crystal	symmetry	case	functional	remark	result	measured
Cu4Zn5	I4/mmm	-	GGA-PBEsol	-	E$_{form}$ -0.09 eV atom⁻¹	-
TaVCrC$_{2}$	R3m, No. 160	(11-20) slab, 5.9 Å film	HISS	doubtful: it includes the strain energy of another functional's geometry	surface energy σ 2.35 J m⁻²	-
BaIr$_{2}$PdGa$_{4}$	R-3m, No. 166	(11-20) slab, 4.3 Å film	BEEF-vdW	-	workfunction 3.63 eV	-
Hf$_{2}$Ti$_{2}$VSe$_{10}$	-	As$_{Se}$ (next to 1 Hf and 2 Ti) in a sheet, 5% As	HSE	doubtful	workfunction 5.81 eV	-
Ag$_{2}$AlBSe$_{4}$	I-4, No. 82	(100) slab, 5.8 Å film	r²SCAN	-	valence band maximum below the vacuum level 6.05 eV	-
NiAs-type BaO	P63/mmc	(10-10) surface, 9.7 Å film	BLYP	doubtful: it includes the strain energy of another functional's geometry	surface energy σ 0.67 J m⁻²	-
V$_{2}$Ti$_{2}$O$_{7}$	P-1, No. 2	-	SCAN+rVV10	-	electron band mass 2.58 m0	-
Y$_{6}$UO$_{12}$	R-3, No. 148	N$_{O}$ (4-fold site), 1 in 24	MACE-MPA-0 (machine-learned potential)	-	substitution energy 5.40 eV	-
beta-beryllium oxide	-	Pt$_{Be}$, 6.25% Pt	r²SCAN	-	total magnetization of the cell 2 μ_B; highest spin magnetic moment among all atomic sites 1.078 μ_B	-
YbBr2	Pnnm	-	SCAN+rVV10	-	average volume per atom 30.4 A^3/atom	volume = 33.46 Å³/atom (diffraction)
Cr6N2AsP	I-42m	-	r²SCAN	-	magnetic moment per atom 0.63 Bohr magnetons per atom	-
Y5HfN6	C2/m	-	HSE12s	-	calculated band gap 0.00 eV	-
breyite (CaSiO3)	P-1	H substituting for O (site 1 of 9), 1 in 36	HSE	doubtful: the moment doesn't fit the electron count, so bands are partly filled on this k-mesh	calculated max. energy gap near E$_{F}$ 6.370 eV; calculated HOMO-LUMO gap 0.000 eV; total magnetization of the cell 0.750 μ_B; highest spin magnetic moment among all atomic sites 0.051 μ_B	-
Pb$_{4}$Sn$_{2}$Te$_{3}$Se$_{3}$	C2/m, No. 12	-	OFR2	doubtful: the gap is so narrow that the bands may be inverted	electron band mass 0.13 m0	-
Pd4NiAlP	P4/mmm	-	BEEF-vdW	-	mean density of states in a window of roughly ±0.4 eV centred on E$_{F}$ 0.268 states/eV per atom	-
D0c Pt$_{3}$Al	-	-	N12	-	mean density of states in a window of roughly ±0.4 eV centred on E$_{F}$ 0.534 states/eV per atom	-
monoclinic cesium tin chloride	-	(001) slab, 23.0 Å film	GGA-PBEsol	-	calculated minimum vertical band gap 2.528 eV	CsSnCl3 (P21/c): optical gap = 3.33 eV (at room temperature, by UV-visible absorption spectroscopy, on a powder)
Ba$_{2}$RuH$_{6}$	Fm-3m, No. 225	neutral V$_{Ru}$, 36-atom cell	BLYP	doubtful: the result may have an error that comes from the set-up or the analysis	highest spin magnetic moment among all atomic sites 0.379 μ_B	-
Sb$_{2}$SeTe$_{2}$	P2$_{1}$/m, No. 11	-	HSE06+D3	-	mean interlayer spacing ⟨d⟩ 10.15 angstrom	-
MgTi2Sn	P4/mmm	neutral Ti-on-Sn antisite, 32-atom cell	LDA	-	mean density of states in a window of roughly ±0.4 eV centred on E$_{F}$ 1.084 states/eV per atom	-
MgZn$_{3}$S$_{4}$	Cm, No. 8	(010) slab, 7.7 Å film	SG4	-	E$_{vac}$ − E$_{CBM}$ 3.31 eV	-
Ta$_{6}$Nb$_{5}$	C2/m, No. 12	(100) slab, 5.9 Å film	HISS	doubtful: it includes the strain energy of another functional's geometry	surface energy σ 2.90 J m⁻²	-
BaNiGe	Cmce	(001) surface, 15.4 Å film	r²SCAN	-	surface energy σ 1.09 J m⁻²	-
scheelite-type CaMoO4	I41/a	Sc substituting for Ca, 1 in 8	GGA-PBEsol	-	total magnetization of the cell 0.996 μ_B; highest spin magnetic moment among all atomic sites 0.180 μ_B	-
Sr$_{2}$NiGe	R3m, No. 160	Zn$_{Ge}$, 1 in 7	GGA-PBEsol	-	substitution energy 1.15 eV	-
TlHF2	I4/mcm	(100) surface, 5.9 Å film	GGA-PBEsol	-	valence band maximum below the vacuum level 7.05 eV	-
BaLaAuTe3	P21/m	neutral Te vacancy (next to 3 Au, 2 Ba and 1 La), 24-atom cell	HSE	-	calculated max. energy gap near E$_{F}$ 1.059 eV; calculated HOMO-LUMO gap 1.059 eV	-
CaRuO4	I41/amd	-	LDA	-	calculated max. energy gap near E$_{F}$ 0.296 eV; calculated HOMO-LUMO gap 0.296 eV	-
TaPd$_{6}$Al	P4/mmm, No. 123	neutral Ta$_{Al}$, 32-atom cell, from the pure elements	LDA	doubtful: it includes the strain energy of another functional's geometry	formation energy 1.59 eV	-
La$_{2}$AuZnSi$_{2}$	P-6m2, No. 187	neutral V$_{Au}$, 24-atom cell	HSE	-	mean density of states in a window of roughly ±0.4 eV centred on E$_{F}$ 0.555 states/eV per atom	-
Ba2CuGe2O7	P-421m	(100) surface, 12.7 Å film	r²SCAN	-	E$_{vac}$ − E$_{CBM}$ 3.78 eV	-
TaRh	P2/m, No. 10	-	r²SCAN+SOC	-	average volume per atom 15.7 A^3/atom	-